Calculated properties

Crystal; Space group; System; Theory; Remark; Result; measured
ZrPtSe₄; P2/m, No. 10; -1.5% strain applied along the [100] axis; PBE+D3(BJ); -; "longest distance from Zr to its first shell of neighbours 2.687 Å; mean transverse strain 0.311 %"; -
alpha-tin; Fd3̄m, No. 227; +1.6% strain applied along the [001] axis; GFN1-xTB (tight binding); -; volume 34.5 Å³ per atom; unstrained Sn (Fd-3m): volume 34.19 Å³/atom (diffraction)
SrZnAl₂As; P3m1, No. 156; -; DFT (PBEsol); -; volume 22.8 Å³ per atom; -
GeSi4C5; R3m; on the lattice of SnSi4C5; GFN1-xTB (tight binding); -; electron effective mass 0.48 electron masses; -
WMoSe₄; -; isolated sheet, biaxial strain ε∥ = +1%; GFN1-xTB (tight binding); without LO-TO splitting; highest zone-center phonon 304 cm⁻¹; -
CuIn₅O₈; F4̄3m, No. 216; -; DFT (PBE); -; density of states within about 0.4 eV of the Fermi level 0.230 states/eV per atom; -
Nb₂WTaO₈; Pmmm, No. 47; -; DFT (PBEsol); -; "density 8.165 g/cm³; mean distance to the nearest neighbour 2.002 Å; lattice constant a 2.821 Å; lattice constant b 6.980 Å; lattice constant c 7.008 Å; mean distance from the Ta site to its 6 nearest neighbours 2.042 Å"; -
Na₂ZnSi₂O₆; Fdd2, No. 43; +2.25% strain applied along the [010] axis; DFT (PBE); doubtful: the differences between the cells may be largely numerical noise or rounding; electron effective mass 0.47 electron masses; -
Mn2NiPd; Pmmm; on the lattice of Mn2PtPd; r2SCAN meta-GGA; -; magnetic moment 0.00 μB per atom; -
Pb₄SSe₃; P4/mmm, No. 123; -; DFT (PBE); -; lowest optical phonon at the zone centre (negative if imaginary) -40.65 cm⁻¹; -
RbMnTe₂; I4̄m2, No. 119; (001) plane strained biaxially by +1.5%; DFT (PBEsol); -; magnetic moment 1.00 μB per atom; -
Ga₂AlSb₃; P3m1, No. 156; (0001) plane strained biaxially by +1.6%; PET-OMAD-S (machine-learned potential); -; volume 29.4 Å³ per atom; -